DFT results

With DFT (PBE), we obtain for ordered GaSb0.75P0.25 in No. 215 a V/N of 28 Å3/atom.
Experiment gives LuAu (Pm-3m) a volume of 21.35 Å³/atom (diffraction). Calculations on B2 LuAu in Pm-3m with DFT (r2SCAN) yield a V/N of 22 Å3/atom.
With DFT (PBEsol), we obtain for BaPbW2O8 in No. 82 a K0 of 69 GPa.
In experiments on unstrained BP (zinc blende, F-43m), the band gap is 2.0 eV. With DFT (r2SCAN), we obtain for zinc blende BP in No. 216 (+2.4% biaxial strain in the (001) plane, other dimensions held) a theoretical band gap Eg of 1.1 eV.
With B3LYP, we obtain for SnSi5 in I-4m2 (-1.5% biaxial strain in the (001) plane) a theoretical minimum direct band gap of 1.656 eV.
With DFT (r2SCAN), we obtain for TiWC in No. 156 a V/N of 12 Å3/atom.
Calculations on zinc blende Sn0.5Ge0.5 (-0.8% biaxial strain in the (001) plane) with RPBE yield a theoretical band gap Eg of 0.0 eV.
When SrO (Fm-3m) is measured, the volume is 14.99 Å³/atom (diffraction). Calculations on rock salt SrO in No. 225 with DFT (PBEsol) yield a V/N of 17 Å3/atom.
As measured, Zn (P63/mmc) has a plasma energy of 10 eV. Calculations on hcp Zn with PW91 yield a ⟨vF⟩ of 14.69 10⁵ m/s, a direction-averaged Drude plasma frequency of 9.010 eV, a free-carrier plasma energy in the ab plane of 8.197 eV, an ωp ∥ c of 10.45 eV, a product of resistivity and electron mean free path, averaged over directions of 9.618 10⁻¹⁶ Ω m² and a ρλ perpendicular to the c-axis of 11.10 10⁻¹⁶ Ω m².
Calculations on cubic ZnSe (+2% biaxial strain in the (111) plane, other dimensions held) with Stillinger-Weber (force field) yield an E_strain of 8.502 meV/atom and an avg. in-plane stress (+ = tension) of 2.994 GPa.
Calculations on InAl2SbAs2 in No. 119 with PET-OMat-S+D3(BJ) (machine-learned potential) yield a G_VRH of 29.93 GPa, a VRH-averaged elastic modulus E of 76.98 GPa, a C11 of 107.3 GPa, a C12 of 26.40 GPa, a C13 of 46.84 GPa and a C33 of 85.45 GPa.
Calculations on Ga2AlNAs2 in No. 119 (+2% biaxial strain in the (001) plane) with DFT (PBEsol) yield a lattice strain perpendicular to the (001) planes of -2.141 %.
As measured, unstrained LiI (Fm-3m) has a band gap of 5.9 eV. With DFT (PBEsol), we obtain for rock salt LiI (+1.5% biaxial strain in the (001) plane) a theoretical minimum direct band gap of 4.245 eV.
Calculations on NbAl2Ir in No. 123 with DFT (r2SCAN) yield a K0 of 192 GPa.
Calculations on delafossite CuAlO2 in No. 166 (at 4 GPa) with DFT (PBEsol) yield a directionally averaged long-wavelength refractive index of 2.389 and a ne − no of -0.365.
In the lab, Sn (bct, I41/amd) at ambient pressure shows a = 5.83, c = 3.18 Å (293 K). In the lab, Sn (β (white, body-centred tetragonal), I41/amd) at ambient pressure shows a density of 7.29 g/cm³. Calculations on β-Sn in No. 141 (at 1 GPa) with DFT (PBEsol) yield a lattice parameter along the a axis of 5.786 Å, a lattice parameter c of 3.156 Å, a density of 7.461 g/cm^3, an average nearest-neighbor distance ⟨dNN⟩ of 2.999 Å, a shortest Sn–neighbor distance in the first coordination shell of 2.999 Å and a maximum first-shell bond length around tin of 3.156 Å.
Calculations on ordered Mg0.5Zn0.5O in No. 123 (+3% shear strain between [001] and [100]) with DFT (PBEsol) (remark: doubtful) yield a harmonic mean of the directional hole effective masses of 0.742 m_0.
Calculations on Sr2ZnAs2 in No. 139 with WC yield an electron band mass of 0.17 m_0.
Calculations on Nb2Si2CN in No. 99 with DFT (PBEsol) yield a formation energy from the elements of -0.4 eV per atom.
Calculations on LiBaAs in No. 187 (at 1 GPa) with GW (G₀W₀@PBE) yield a theoretical band gap Eg of 1.1 eV.
Calculations on rock salt NbC (+1% biaxial strain in the (001) plane) with DFT (r2SCAN) yield a ρλ perpendicular to the c-axis of 7.226 10⁻¹⁶ Ω m², a ρλ product along [001] of 7.241 10⁻¹⁶ Ω m², an E_strain of 5.157 meV/atom and an avg. in-plane stress (+ = tension) of 7.174 GPa.
Calculations on half-Heusler TiNiGe in No. 216 (at 6 GPa) with AM05 yield a harmonic mean of the directional hole effective masses of 0.881 m_0.
With DFT (PBEsol), we obtain for ScAl3 in No. 221 (on the lattice of ScPt3) an average nearest-neighbor distance ⟨dNN⟩ of 2.794 Å and a mean bond length between the Al site and its 12 nearest neighbours of 2.794 Å.
With DFT-LDA, we obtain for Heusler LiPd2Ge in Fm-3m (remark: without LO-TO splitting) a highest phonon wavenumber at q = 0 (without LO–TO splitting) of 411 1/cm.
Calculations on B1 SrS (-0.75% biaxial strain in the (001) plane) with DFT (PBEsol) yield a harmonic mean of the directional hole effective masses of 0.497 m_0, a G_VRH of 35.51 GPa, a VRH-averaged elastic modulus E of 88.02 GPa, an E_strain of 1.361 meV/atom and an avg. in-plane stress (+ = tension) of -1.071 GPa.
With DFT (PBEsol), we obtain for Zn4Se3O in No. 215 a maximum zone-centre phonon frequency ω_max of the modelled cell of 368.0 1/cm and a mixing enthalpy with respect to F-43m ZnSe and F-43m ZnO of 108.7 meV/atom.
Calculations on Sr2ZnN2 in No. 139 (+2.25% biaxial strain in the (001) plane) with DFT (PBEsol) (remark: doubtful) yield a harmonic mean of the directional hole effective masses of 0.777 m_0.
Calculations on Al4SbAs3 in I-42m with DFT (PBEsol) yield an electron band mass of 0.18 m_0.
Measurements on unstrained SiC (3C, F-43m) find a density of 3.22 g/cm³ (300 K). With DFT (PBEsol), we obtain for 3C-SiC in No. 216 (+1% biaxial strain in the (001) plane) a density of 3.163 g/cm^3, an average nearest-neighbor distance ⟨dNN⟩ of 1.898 Å, a shortest Si–neighbor distance in the first coordination shell of 1.898 Å, a maximum first-shell bond length around silicon of 1.898 Å and a lattice strain perpendicular to the (001) planes of -0.725 %.
With DFT (PBEsol), we obtain for T2-MgAl2C2 a theoretical minimum direct band gap of 2.938 eV.
Calculations on Au2S in No. 224 (at 4 GPa) with DFT (PBEsol) yield a theoretical minimum direct band gap of 1.736 eV.
Calculations on RhCuAl in No. 216 with DFT (r2SCAN) yield a formation energy from the elements of -0.1 eV per atom.